Simulation summary

Measurements on MnPS3 (C2/m) find an ordered moment of 4.43 μB (for Mn, by neutron diffraction). MS2 gives MnPS3 (C2/m) a spin moment at the Mn site of 4.32 Bohr magnetons.

In experiments on HoVO4 (I41/amd), a = 7.123, c = 6.289 Å (zircon, powder XRD). r²SCAN+rVV10 predicts that zircon-type HoVO4 has a lattice parameter a of 7.064 Å and a unit-cell parameter c of 6.239 Å.

Measurements on CuN3 (I41/a) find a band gap of 4.17 eV. LDA gives α-CuN3 a calculated lowest direct bandgap of 0.71 eV.

GGA-PBE predicts that Ba9SrTi10O30 (P4) (remark: of the electrons alone, at long wavelengths) has an index of refraction of 2.41 and a refractive index anisotropy (Δn) of 0.204.

In experiments on Mo5Si3 (I4/mcm), the formation enthalpy is -285 kJ/mol (298 K). HSEsol predicts that tetragonal Mo5Si3 has an E_form of -0.44 eV per atom.

Experimentally, NH6AsO4 (I-42d) has a formation enthalpy of -1059.8 kJ/mol (single crystal, 298.15 K). BEEF-vdW gives KDP-type NH6AsO4 an E_form of -0.81 eV per atom.

BEEF-vdW gives Pb2NbO2(SeO3)2Cl (P2_1) an E_form of -1.47 eV per atom.

HSE06+D3 gives Eu2O2(SO4) (C2/c) a net magnetic moment μ of 1.33 Bohr magnetons per atom.

RPBE gives BaNd2ZnO5 (I4/mcm) (remark: 4f levels left out) a calculated lowest direct bandgap of 3.30 eV.

In the lab, Ru2Si3 (Pbcn) shows a = 10.991, b = 8.905, c = 5.495 Å (diffraction, on the paper's own axes). GGA-PBE predicts that orthorhombic Ru2Si3 has a lattice parameter a of 11.130 Å, a unit-cell edge length b of 9.003 Å and a unit-cell parameter c of 5.567 Å.

rev-vdW-DF2 gives Ba2V2Te2O11 (P2_1/m) a lattice parameter a of 7.486 Å, a unit-cell edge length b of 7.682 Å, a unit-cell parameter c of 9.581 Å and a β angle of 93.61 °.

Experimentally, CoP3 (Im-3) has a bulk modulus of 152 GPa (skutterudite). rVV10 predicts that CoP3 (Im-3) has a compression modulus of 136 GPa.

In the lab, Tl2SnS3 (C2/m) shows a band gap of 1.44 eV (monoclinic). DD-RSH-CAM with spin-orbit coupling predicts that Tl2SnS3 (C2/m) (lattice parameters and atomic positions from r2SCAN+rVV10) has a calculated lowest direct bandgap of 1.62 eV.

When HfMo2 (Fd-3m) is measured, the volume is 17.90 Å³/atom (diffraction). GGA-PBEsol predicts that HfMo2 (Fd-3m) has an atomic volume of 17.6 Å³ per atom.

In experiments on InBr (Cmcm), a = 4.46, b = 12.39, c = 4.73 Å (diffraction, on the paper's own axes). MS2 predicts that InBr (Cmcm) has a lattice parameter a of 4.532 Å, a unit-cell edge length b of 12.161 Å and a unit-cell parameter c of 4.566 Å.

B3LYP gives BeTe (F-43m) a static relative permittivity of 8.0.

Experimentally, Tl2Hg3Se4 (C2/c) has an optical gap of 1.57 eV (at an unstated temperature). HSE06+D3 predicts that Tl2Hg3Se4 (C2/c) has a calculated lowest direct bandgap of 1.73 eV.

HSEsol gives A-type Ce2O3 a spin moment at the Ce site of 0.92 Bohr magnetons.

Measurements on Cu3Au (Pm-3m) find a bulk modulus of 152 GPa. r²SCANh predicts that L12 Cu3Au has a compression modulus of 156 GPa.

Experiment gives KAg2SbS4 (I-42m) a volume of 25.01 Å³/atom (diffraction). AM05 gives KAg2SbS4 (I-42m) an atomic volume of 25.4 Å³ per atom.

Experimentally, TlSbS2 (P-1) has a static permittivity of 11.891 (300 K). HSEsol gives triclinic TlSbS2 a static relative permittivity of 59.5.

Measurements on YCu (Pm-3m) find a formation enthalpy of -39 kJ/mol. BEEF-vdW gives B2 YCu an E_form of -0.28 eV per atom.

In experiments on SrTiO3 (Pm-3m), the C44 is 123 GPa (cubic, single crystal). BEEF-vdW gives cubic perovskite SrTiO3 an elastic stiffness c33 of 301 GPa, an elastic stiffness c44 of 111 GPa and an elastic stiffness c66 of 111 GPa.

PBE0 predicts that α-KLuW2O8 has a calculated energy gap of 5.91 eV.